Computed values

1. BaNbO$_{2}$N [P4mm]: r²SCANh V/N 14.6 Å3/atom
2. Cu2TiO4 [C2/m]: r2SCAN meta-GGA V/N 10.8 Å3/atom
3. Pb3La2Sn3S12 [Pmc21]: r²SCAN+rVV10 V/N 23.8 Å3/atom
4. SbSe [P-3m1]: r²SCAN+D4 V/N 28.3 Å3/atom
5. AlCr$_{2}$Nb$_{3}$O$_{12}$ [P2/c]: r2SCAN meta-GGA V/N 10.4 Å3/atom
6. NaGeBO3 [P63]: HSE06 hybrid DFT V/N 17.8 Å3/atom
7. ScMgB$_{4}$ [Pmma]: r2SCAN meta-GGA V/N 9.8 Å3/atom
8. kesterite Cu$_{2}$ZnSiSe$_{4}$: r2SCAN meta-GGA V/N 21.1 Å3/atom
9. Cu9Be4AuSi4B2S20 [I-4]: r2SCAN meta-GGA V/N 16.2 Å3/atom
10. LiScS$_{2}$ [R-3m]: r2SCAN meta-GGA V/N 17.9 Å3/atom
11. CsInReO$_{4}$Br$_{3}$ [P1]: HSE06 hybrid DFT V/N 33.1 Å3/atom
12. TaVO$_{5}$ [Cc]: r²SCAN+U V/N 14.3 Å3/atom; vs expt.: TaVO5 (Pnma): volume = 16.19 Å³/atom (diffraction)
13. Ca$_{3}$Mg$_{6}$Sn$_{2}$Si$_{3}$ [P6$_{3}$/m]: r2SCAN meta-GGA V/N 23.4 Å3/atom
14. Mg2Hf2Te4IBr3 [P3m1]: r²SCAN+rVV10 V/N 29.8 Å3/atom
15. Sr$_{2}$WO$_{5}$ [P2$_{1}$2$_{1}$2$_{1}$]: r²SCAN+U V/N 13.8 Å3/atom
16. Hf$_{2}$TaC$_{2}$P [P6$_{3}$mc]: r2SCAN meta-GGA V/N 13.6 Å3/atom
17. ZnSiSb2 [I-42d]: r2SCAN meta-GGA V/N 27.4 Å3/atom
18. K$_{5}$Cu$_{2}$Cd$_{4}$W$_{4}$Te$_{8}$Cl$_{15}$ [R3]: r²SCAN+rVV10 V/N 25.8 Å3/atom
19. Cr$_{4}$O$_{5}$S [P321]: r²SCAN+U V/N 10.7 Å3/atom
20. CsTlBr$_{3}$ [Fm-3m]: r²SCAN+rVV10 V/N 38.5 Å3/atom
21. BiAsO$_{3}$ [Pc]: r²SCAN+D4 V/N 15.5 Å3/atom
22. Mg$_{4}$Te$_{3}$Br$_{2}$ [I-4m2]: r²SCAN+rVV10 V/N 32.4 Å3/atom
23. hP6-WB$_{2}$: r2SCAN meta-GGA V/N 9.5 Å3/atom; vs expt.: WB2 (P6/mmm): volume = 8.03 Å³/atom (diffraction)
24. Ba2BiO2(AsO4) [Cmc21]: HSE06 hybrid DFT V/N 19.2 Å3/atom
25. SnNb$_{2}$Te$_{4}$ [P2$_{1}$/c]: r²SCAN+rVV10 V/N 28.0 Å3/atom
26. Hf$_{4}$TaNbAl$_{2}$ [Amm2]: r2SCAN meta-GGA V/N 19.3 Å3/atom
27. Cs$_{2}$AgNiO$_{4}$ [Amm2]: r²SCAN+U V/N 23.2 Å3/atom
28. LuCu$_{6}$Ta$_{7}$O$_{22}$ [P2/c]: r²SCAN+U V/N 12.0 Å3/atom
29. Ti$_{2}$Te [P4/nmm]: r²SCAN+D4 V/N 21.7 Å3/atom
30. Li3Mg4Ti2Nb3Ag6Sn2 [P4/mmm]: r2SCAN meta-GGA V/N 17.8 Å3/atom
31. Pd$_{3}$As$_{2}$Se$_{4}$ [C2/c]: r²SCAN+rVV10 V/N 21.4 Å3/atom
32. PbSe$_{4}$ [P2$_{1}$]: r²SCAN+rVV10 V/N 28.3 Å3/atom